Simulation summary

K2CdAu4S4 in Ibam was studied in HSE06, where its computed band gap E_g equals 2.8 eV. Experiment gives K2CdAu4S4 (orthorhombic) a band gap of 2.79 eV. Ag1 Sn1 Te3 Y1 in Cmcm, #63 was studied in r2SCAN+rVV10, where its computed band gap E_g equals 0.4 eV. Within HSE06, Ag1 Cl6 Ir1 K2 in R3̄, #148 is found to have a computed band gap E_g of 2.6 eV. Cl6 Mn1 Pd1 Rb1 in Cm, #8 was studied in HSE06, where its computed band gap E_g equals 1.4 eV. Within HSE06, Cu1 O6 Pt1 W1 in Pc, #7 is found to have a computed band gap E_g of 2.3 eV. Within HSE06, cobalt pyrovanadate in P2₁/c, #14 is found to have a computed band gap E_g of 3.4 eV. Within HSE06, Pt2 Sc1 Sn2 V1 in Pmn2₁, #31 is found to have a computed band gap E_g of 0.2 eV. α-Sr2VO4 in I4/mmm was studied in HSE06, where its computed band gap E_g equals 2.4 eV. Measurements on Sr2VO4 (I4/mmm) find a band gap of 0.2 eV (film, optical conductivity). Within r2SCAN, rubidium superoxide in Immm, #71 is found to have a computed band gap E_g of 0.2 eV. Al9 Ga3 O19 Sr1 in P6₃/mmc, #194 was studied in r2SCAN, where its computed band gap E_g equals 4.2 eV. Within HSE06, Hf2 N6 Sc3 Y1 in C2/m, #12 is found to have a computed band gap E_g of 0.0 eV. Cs3 Er3 S8 U1 in R3̄m, #166 was studied in r2SCAN+rVV10 (remark: 4f levels left out), where its computed band gap E_g equals 0.8 eV. Within HSE06, Ce2 Li1 S5 Sc1 in Cmc2₁, #36 is found to have a computed band gap E_g of 1.6 eV. rhenium tribromide in R3̄m, #166 was studied in HSE06, where its computed band gap E_g equals 1.5 eV. Within HSE06, Bi2 Mg2 Pu1 in P3̄m1, #164 is found to have a computed band gap E_g of 0.0 eV. Within HSE06, As1 Co1 H1 O5 Sr1 in P2₁2₁2₁, #19 is found to have a computed band gap E_g of 4.1 eV. Within r2SCAN, Ir1 N1 Sr1 in P4₂/mmc, #131 is found to have a computed band gap E_g of 0.0 eV. O6 Ta3 Ti1 in R3̄, #148 was studied in GW (G₀W₀@r2SCAN), where its computed band gap E_g equals 1.2 eV. Within HSE06, Bi2 Cs1 K3 O5 in Cm, #8 is found to have a computed band gap E_g of 4.0 eV. Ca2 Cl2 S1 in R3̄m, #166 was studied in HSE06, where its computed band gap E_g equals 4.9 eV. C6H12CaN4O9S2 in P-1 was studied in HSE06, where its computed band gap E_g equals 5.9 eV. Within HSE06, Ag2 C2 O6 Sr1 in P3̄, #147 is found to have a computed band gap E_g of 4.0 eV. Within HSE06, C₂₄H₁₂Br₂F₈N₆O₂ in P1̄, #2 is found to have a computed band gap E_g of 3.0 eV. Within HSE06, Br8 Cu2 Ni1 in P1̄, #2 is found to have a computed band gap E_g of 1.6 eV. Within r2SCAN+rVV10, Ag6 Cl12 Pt1 in R3̄, #148 is found to have a computed band gap E_g of 0.0 eV. lithium potassium molybdate in Cc, #9 was studied in HSE06, where its computed band gap E_g equals 6.1 eV. K2PaSi3O9 in P63/m was studied in r2SCAN, where its computed band gap E_g equals 1.2 eV. BaLaAuTe3 in P21/m was studied in HSE06, where its computed band gap E_g equals 1.0 eV. Within HSE06, Al1 O12 P2 S1 Ta1 in Cc, #9 is found to have a computed band gap E_g of 5.2 eV. Within HSE06, Ag3 F8 Se1 in C222, #21 is found to have a computed band gap E_g of 0.0 eV. Ru2 Zr3 in P4/mmm, #123 was studied in r2SCAN, where its computed band gap E_g equals 0.0 eV. Within r2SCAN, Cu3 O1 Zr3 in Fd3̄m, #227 is found to have a computed band gap E_g of 0.0 eV.